First-principles data

- CdZnSn2Sb4 (I-4): HSE theoretical bandgap 0.36 eV
- monoclinic Cu2CdGeSe2S2 (C2): HSE theoretical bandgap 1.23 eV
- monoclinic InSb3S6 (P21/m): r²SCAN+rVV10 atomic volume 24.5 A^3/atom
- tetragonal Li2ZnSiTe4 (I-42m): strained cells' levels (r²SCAN, without spin-orbit coupling) CBM deformation potential E_def 1.7 eV
- monoclinic Ag2CdGeTe2Se2 (C2): r²SCAN modulus of rigidity (G) 14 GPa, modulus of elasticity 38 GPa
- monoclinic TbTiO3F (P21/c): HSEsol E_form -3.72 eV per atom
- orthorhombic Ba2Zn3In5(021) (Ibam): r²SCAN E_vac − EF 3.52 eV
- rock-salt LiCl (Fm-3m), (100) surface: r²SCAN surface energy per unit area 0.19 J/m²
- trigonal Sc2MoO6 (P321): r²SCAN net magnetic moment μ 0.00 μB per atom
- monoclinic Cd2Zn2TeS3 (C2): derived from AMSET without the carriers' screening of phonons (r²SCAN's bands fitted to HSE06's, with spin-orbit coupling), and from the phonons' Boltzmann equation (r²SCAN+rVV10) maximum p-type thermoelectric figure of merit at 600 K (κL scaled from 300 K) 0.149
- tetragonal Li3Mg4Ni(100) (P4/mmm), spin polarization neglected: r²SCAN E_vac − EF 3.04 eV
- AgAl3As2Se2 (P-4m2): a thermal average over PBEsol's bands (fitted to HSE06's, with spin-orbit coupling) HSE06 hole conductivity mass m*_cond 1.047 mₑ
- hexagonal LuGaO3 (P63cm): r²SCAN lattice thermal conductivity along the a axis at room temperature from the Boltzmann transport equation with r2SCAN 14.20 W/m-K, r2SCAN lattice thermal conductivity κL in the b direction at room temperature from the phonon Boltzmann equation 14.20 W/m-K, κL along c at room temperature (r2SCAN-BTE) 17.09 W/m-K, mean free path above which phonons carry half of the heat at room temperature (Boltzmann transport, r²SCAN) 141.5 nm, Tr(κL)/3 of the isotopically pure material at room temperature (BTE, r2SCAN functional) 15.35 W/m-K, relative weight of four-phonon processes in the scattering of heat-conducting phonons at room temperature (r2SCAN Boltzmann transport) 3.3 %
- Fe13Rh3 (P4/mmm): r²SCAN bulk modulus K 197 GPa
- rhombohedral P2Te3 (R-3m): r²SCAN+D4 net magnetic moment μ 0.00 μB per atom
- telluronevskite (Bi3TeSe2) (P-3m1): HSE mass density 7.73 g cm⁻³, decomposition energy ΔEd (compound minus competing phases) 8 meV atom⁻¹
- orthorhombic Ti3GeO8 (Cmmm): HSE theoretical direct gap Eg^dir 3.14 eV, theoretical E_gap with SO coupling 3.14 eV
- CaMg2H6 (P4/mmm): HSE theoretical bandgap 3.42 eV
- monoclinic SiPN3 (Cc): r²SCAN bulk modulus K 148 GPa
- B20 CoSi (P213): r²SCAN mass density 6.87 g cm⁻³, decomposition energy ΔEd (compound minus competing phases) -104 meV atom⁻¹, cohesive energy per atom 5.16 eV per atom, density of states at the Fermi energy 0.14 per eV per atom [measured: density = 6.6 g/cm³ (cubic)]
- rhombohedral KSmS2 (R-3m): HSE atomic volume 27.1 A^3/atom [measured: volume = 26.78 Å³/atom (293 K, diffraction)]
- Ge2TeSe (Pm), (10-2) surface: r²SCAN+rVV10 surface energy per unit area 0.32 J/m²
- tetragonal Sc4GeTe4 (I4/m): r²SCAN (remark: the magnetic order is undecided) maximum magnetic moment on an individual atom 0.08 μ_B, net magnetization 0.01 T, abs(P(EF)) 46 %
- tetragonal MnCo2Ga3 (P4/mmm): r²SCAN hyperbolic bandwidth 0.00 eV, metric chroma (C*) 3, CIE L* 74.2, CIELAB a* 0.00, color coordinate b* 3, minimum plasma energy over polarizations 3.27 eV
- monoclinic Ca2TiWO6 (P21/c): r²SCAN+U+rVV10 E_form -3.05 eV per atom
- tetragonal Ni6SbTe2 (I4mm): G0W0 from r²SCAN τe at 2 eV (G₀W₀) 5.1 fs, inelastic mean free path of electrons at 2 eV from one-shot GW 2.7 nm, inelastic mean free path of electrons at 5 eV from one-shot GW 1.6 nm, quasihole lifetime at 2 eV from one-shot GW 2.2 fs, G0W0 hole inelastic mean free path at 2 eV 0.2 nm
- Pr4CoNi (Pmc21): r²SCAN atomic volume 26.4 A^3/atom
- Ta2CrB6 (P6/mmm): r²SCAN maximum magnetic moment on an individual atom 2.40 μ_B, net magnetization 0.36 T, abs(P(EF)) 5 %, energy of the lowest non-ferromagnetic order relative to the ferromagnetic state 16 meV per magnetic atom
- tetragonal Ti4ZnBi2 (I4/mcm): r²SCAN atomic volume 20.2 A^3/atom
- trigonal ScZr2N3 (P-3m1), spin-orbit: if heavy: r²SCAN r2SCAN electron-phonon resistivity at room temperature in the lowest-resistivity direction, including any SOC correction 15.53 μΩ·cm, resistivity anisotropy ρ_max/ρ_min (r2SCAN, with any spin-orbit correction) 1.37, Ziman resistivity ρe-ph at T = 77 K 1.28 μΩ·cm, relative increase in electron-phonon resistivity with temperature at room temperature in r²SCAN (spin-orbit correction included, if any) 0.446 % per K, electron transport relaxation time τtr at room temperature (Drude model, r2SCAN, incl. any SOC correction) 6.6 fs, ωp (r2SCAN + SOC correction, if any) 6.61 eV
- Rh2InGe (P21/c): r²SCAN+rVV10 modulus of rigidity (G) 47 GPa, modulus of elasticity 126 GPa
- monoclinic Y4Mg3Rh2 (P2/m): r²SCAN r2SCAN electron-phonon resistivity at room temperature in the lowest-resistivity direction, including any SOC correction 39.55 μΩ·cm